DFT results

K2CdSiTe4 (100) (I-42m), 12.7 Å thick film | r2SCAN meta-GGA | surface energy per unit area 0.2 J m⁻²
Ni2CuAl (I4/mmm), Ga_Al center, 1/8 substitution | HSE06 hybrid DFT | DOS near EF (about ±0.4 eV) 0.234 states/eV per atom
WMoS3Se (Imm2), neutral S vacancy (site 3 of 3), 24-atom cell | r²SCAN+D3(BJ) | calculated highest occupied to lowest unoccupied eigenvalue gap 0.096 eV
Zr4ZnGaC2 (11-20) (P-6m2), 6.6 Å thick film | DFT (PBEsol) | calculated energy band gap 0.0 eV
AuAg (P-3m1) | DFT (PBEsol) (remark: doubtful) | DOS near EF (about ±0.4 eV) 0.341 states/eV per atom
LiSr3Be3B3O9F4 (R3m), Cl_F center (3-fold site), 1/8 substitution | DSH | calculated largest energy gap near the Fermi level 9.064 eV | calculated highest occupied to lowest unoccupied eigenvalue gap 9.064 eV
TiNbCo4Al2 (P-4m2), Zr_Nb center, 1/4 substitution | HSE06 hybrid DFT | DOS near EF (about ±0.4 eV) 0.557 states/eV per atom
LiLuC2O6 (R-3), Cd substituting for Lu, 1 in 4 | PBEsol+U | net spin magnetisation per cell 1 μB | highest spin moment of any atom 0.071 μB
Mg2Rh (010) (Cmcm), 13.6 Å thick film | r2SCAN meta-GGA | calculated energy band gap 0.0 eV
GdScO3 (gadolinium scandate) (P21/m) | DFT (PBEsol) | average volume per atom 14 Å3/atom [experiment: GdScO3 (Pnma): volume 12.47 Å³/atom (diffraction)]
NiSi2 (nickel disilicide), thin film exposing the (311) face, about 15 Å thick, with germanium in place of the outermost silicon | HSE06 hybrid DFT | WF 4.8 eV
Y4AgIn (P4/mmm), Pd_Ag center, 1/4 substitution | r²SCAN+SOC | DOS near EF (about ±0.4 eV) 1.119 states/eV per atom
Y2SiS (101) (I41/amd), 10.1 Å thick film | DFT-LDA | calculated energy band gap 0.0 eV
Zr5AgIn4 (101) (P4/mmm), 9.2 Å thick film | HSE06 hybrid DFT | calculated energy band gap 0.0 eV
Na2IrF6 (sodium hexafluoroiridate(IV)) (P-31m), neutral V_F center, 27-atom simulation cell | HISS | calculated highest occupied to lowest unoccupied eigenvalue gap 1.875 eV | net spin magnetisation per cell 2 μB | highest spin moment of any atom 0.666 μB
Sn5Te7 (P-3m1), Sb substituting for Sn (site 2 of 3), 1 in 15 | rVV10 | substitution energy E_sub 0.2 eV